LiTlZnSe2(0 1 0) (C2/m), 4.1 Å film by LDA => calculated minimum direct energy gap 2.431 eV
HfTi4C2N3 (C2/m), (001) surface, 19.3 Å film by PBEsol => calculated band gap E_g 0.00 eV
Hf5TaC6, thin (010)-oriented layer, about 15 Å thick ({110} on the underlying cubic axes), with Ge for the outermost C by HSE06 => calculated band gap E_g 0.00 eV
NaAuPbSe2 (P-1), neutral native Se interstitial, 30-atom cell, from the pure elements by HSE06 (remark: doubtful: it includes the strain energy of another functional's geometry) => defect formation energy 1.06 eV
Ba3Lu4O9 (R32) by DD-r²SCANH => calculated band gap E_g 5.62 eV; vs observed: Ba3Lu4O9 (R3): band gap = 5.64 eV (powder, diffuse reflectance)
Ca5Ir3O12 (P-62m), Pb dopant on an Ir site, 1 in 6 by HSE06 => mean density of states in a window of roughly ±0.4 eV centred on E_F 0.210 states/eV per atom
TiPd (P4/mmm), Co substituting for Pd, 1 in 16 by PBEsol => mean density of states in a window of roughly ±0.4 eV centred on E_F 1.149 states/eV per atom
InGaSe3 (P21/m), isolated sheet, 4 layers by HSE12 => calculated minimum direct energy gap 2.060 eV
Bi2Sb2As3P (Cm) by vdW-DF2 (remark: doubtful: it includes the strain energy of another functional's geometry) => enthalpy of mixing ΔH_mix from the Pm end members BiSbAs2 and BiSbP2 3.744 meV per atom
Ti3Ir2Sn3 (P-62m) by SCAN+rVV10 => mean density of states in a window of roughly ±0.4 eV centred on E_F 0.679 states/eV per atom
La2Al2Ge(1 0 0) (Cmcm), 8.2 Å film by r2SCAN (remark: doubtful: the cells may differ in a second way, such as a distortion that only some of them made, so their differences needn't come from the stated change) => workfunction 3.20 eV
Ru5Co (P-3m1), Cu substituting for Co, 25% Cu by r²SCAN-L (remark: doubtful) => total magnetization of the cell 4.019 μ_B
Ta2Nb4As3P3 (Cm), Si dopant on a P site (next to 5 Nb and 1 Ta), 1 in 9 by r2SCAN => a-axis lattice constant 12.08 Å, lattice constant b 3.413 Å, cell length c 10.16 Å, average bond length at the dopant site (6 nearest neighbors) 2.590 Å, relative variation of the volume per atom 0.323 %
HoTl3 (Pm-3m) by r2SCAN => net magnetization 0.97 μB/atom
AuGeP2(1 1 0) (I-42d), 5.9 Å film by optB88-vdW => workfunction 5.30 eV
Ag12In3Au (Im-3m) by SCAN+rVV10 (remark: doubtful: it includes the strain energy of another functional's geometry) => enthalpy of mixing ΔH_mix from the Pm-3m end members Ag3In and Ag3Au -1.288 meV per atom
gahnite (ZnAl2O4), Sc dopant on a Zn site, 1 in 8 by r²SCAN+rVV10 => calculated widest gap in the density of states around E_F 4.768 eV, calculated E_LUMO − E_HOMO 0.000 eV
AgCu5(1 1 0) (Amm2), 5.5 Å film by r2SCAN (remark: doubtful) => mean density of states in a window of roughly ±0.2 eV centred on E_F 0.311 states/eV per atom
In2Te(1 1 0) (C2/m), 8.2 Å film by mBEEF => electron affinity (EA) 4.41 eV
SrRu2O6 (P-31m) by PET-OMat-S (machine-learned potential) => volume 14.1 Å³/atom
Ti7Fe5Co (Cm) by SevenNet-0 (machine-learned potential) => arithmetic mean of the Voigt and Reuss shear moduli 28.66 GPa, E_Hill 79.70 GPa, maximum zone-centre vibrational frequency of the computational cell 292.9 cm⁻¹, enthalpy of mixing ΔH_mix from the R-3m end members Ti7Co6 and Ti7Fe6 -3.125 meV per atom, isotropic Poisson ratio (VRH) 0.391, polycrystalline longitudinal elastic wave velocity v_l 4.997 km s⁻¹
Mn2CoZn(1 1 0) (F-43m), 4.0 Å film by r2SCAN => workfunction 4.12 eV
Hf4AlP (I422) by MACE-MPA-0 (machine-learned potential) => arithmetic mean of the Voigt and Reuss shear moduli 73.50 GPa, E_Hill 189.2 GPa, C11 244.7 GPa, C12 126.3 GPa, C13 98.58 GPa, C33 205.8 GPa
FeCo3Pt (P21/m), (010) surface, 7.2 Å film by PBEsol => net magnetization 1.69 μB/atom